Calculated properties

HSE12s+SOC run on SrAg4Ge3 (strontium silver germanide) (P4/mmm, #123), constrained to the SrZn4Ge3 lattice finished: computed bandgap = 0.00 eV
DFT-LDA run on Fe7InN2 (iron indium nitride) (P4/mmm, #123) finished: net magnetization = 1.18 μB per atom
r2SCAN meta-GGA run on Fe5Pt6Co (Cmmm) finished: formation energy = -0.33 eV/atom
DFT-LDA run on La2CrRu3P4 (lanthanum chromium ruthenium phosphide) (P-4m2, #115) (remark: doubtful: it includes the strain energy of another functional's geometry) finished: formation energy = -0.87 eV/atom
vdW-DF-cx run on MgV2O5 (Cmcm), -1.2% uniaxial strain along [001] finished: computed bandgap = 0.59 eV
HSE06 hybrid DFT run on LiSn2Cl5 (lithium tin chloride) (P1, #1) (remark: doubtful: it includes the strain energy of another functional's geometry) finished: formation energy = -1.19 eV/atom
HSE06 hybrid DFT run on TaMo2B2 (P4/mbm), +2.4% biaxial strain in the (001) plane, other dimensions held finished: computed bandgap = 0.00 eV
DFT-LDA run on Sc5In2N7 (scandium indium nitride) (C2/m, #12), ordered, space group C2/m, 38% unlike pairs finished: computed Eg^dir = 1.098 eV
TPSS run on intermetallic Mg2Sc2Ti (I4/mmm, #139) finished: computed bandgap = 0.00 eV
HSE06 hybrid DFT run on Ba2Au2Te2Se (C2/m) finished: mass density = 6.677 g/cm³, average nearest-neighbor distance ⟨dNN⟩ = 2.839 angstrom, cell parameter a = 15.26 angstrom, b-axis length = 4.756 angstrom, cell length c = 7.069 angstrom, β (conventional cell) = 103.5 deg
rev-vdW-DF2 run on Al3Ga4N4P3 (Imm2, #44) (remark: doubtful) finished: DOS within ~0.4 eV of EF = 0.075 states/eV per atom
PET-OMat-S (machine-learned potential) run on intermetallic TaTiAlMo5 (I4mm, #107) (remark: without LO-TO splitting) finished: highest phonon wavenumber at q = 0 (without LO–TO splitting) = 305 cm-1
r2SCAN+rVV10 run on SrCuO2 (strontium copper oxide) (Cmcm, #63), +2% strain along [010], no Poisson relaxation finished: DOS within ~0.2 eV of EF = 0.360 states/eV per atom, DOS spin polarization near EF = -67.62 %, maximum spin magnetic moment on a single atom = 0.565 μB, energy difference ΔE with respect to the unstrained lattice = 3.283 meV/atom, applied uniaxial stress (σ > 0 for tension) = 3.922 GPa
DFT (PBEsol) run on RuAlC (ruthenium aluminum carbide) (P2_1/m, #11) finished: DOS within ~0.4 eV of EF = 0.358 states/eV per atom
WC run on Ba2Sc2O5 (Pbam) finished: computed Eg^dir = 2.902 eV
PET-OMat-S (machine-learned potential) run on Cu3Au-type NbIr3 finished: formation energy = -0.59 eV/atom
r2SCAN meta-GGA run on intermetallic HfRhCoGa (F-43m, #216) finished: DOS within ~0.2 eV of EF = 0.281 states/eV per atom, mean Fermi speed = 5.019 10⁵ m/s, DOS spin polarization near EF = 90.23 %, maximum spin magnetic moment on a single atom = 1.184 μB
HSE06 hybrid DFT run on brownmillerite Sr2In2O5, uniaxial [010] strain of -1% finished: computed bandgap = 2.35 eV
DFT (PBEsol) run on MnIn2SnO6 (manganese indium tin oxide) (R3, #146), +1.5% (10-10) biaxial strain finished: net magnetization = 0.49 μB per atom
r2SCAN meta-GGA run on L12 TiPd3, -2% (111) biaxial strain finished: DOS within ~0.2 eV of EF = 0.472 states/eV per atom, mean Fermi speed = 2.363 10⁵ m/s, energy difference ΔE with respect to the unstrained lattice = 16.16 meV/atom, mean in-plane stress σ∥ (positive = tensile) = -9.012 GPa
DFT (PBEsol) run on Pd2AlSi (palladium aluminum silicide) (P2_1/c, #14) finished: formation energy = -0.74 eV/atom
HSE06 hybrid DFT run on ordered In0.5Al0.5P0.75Sb0.25 (Cm, #8) finished: bulk elastic modulus = 70 GPa
r2SCAN meta-GGA run on Ag2Cu5 (I4/mmm) finished: cell parameter a = 2.786 angstrom, cell length c = 23.70 angstrom, mass density = 9.632 g/cm³, average nearest-neighbor distance ⟨dNN⟩ = 2.537 angstrom
AM05 run on LiTaO3 (lithium tantalum oxide) (Cmmm, #65) finished: average volume per atom = 12.7 Å^3/atom [experiment: LiTaO3 (R3c): volume 10.56 Å³/atom (diffraction)]
mTASK run on Ba2ScBiSn2O9 (Cmmm, #65) finished: computed Eg^dir = 3.377 eV
vdW-DF-cx run on C22H12S2 (P2_1, #4), under an applied pressure of 4 GPa finished: computed Eg^dir = 1.260 eV
r2SCAN meta-GGA run on Cu2CdSiSe2Te2 (C2, #5) finished: mass density = 5.622 g/cm³, average nearest-neighbor distance ⟨dNN⟩ = 2.448 angstrom, cell parameter a = 12.72 angstrom, b-axis length = 5.954 angstrom, cell length c = 5.932 angstrom, β (conventional cell) = 116.5 deg
vdW-DF3-opt2 run on Sr2WO4 (strontium tungsten oxide) (I4/mmm, #139) finished: DOS within ~0.2 eV of EF = 0.333 states/eV per atom
GLLB-SC run on Hf2PtSe6 (hafnium platinum selenide) (R-3, #148) finished: hole effective mass mh* harmonically averaged over directions = 0.359 m₀
DFT (PBEsol) run on Ag8Ge (I4/mmm), on the lattice of Pd8Ge finished: DOS within ~0.2 eV of EF = 0.238 states/eV per atom, VRH shear modulus G = 52.91 GPa, Young's modulus E in the Hill approximation = 147.8 GPa, C11 = 350.3 GPa, C12 = 150.1 GPa, C13 = 218.7 GPa
PBE0 run on AgCuCdSiSe4 (I-4, #82) finished: computed Eg^dir = 2.052 eV
sX-LDA run on TeAsI (C2/m, #12) finished: computed bandgap = 0.67 eV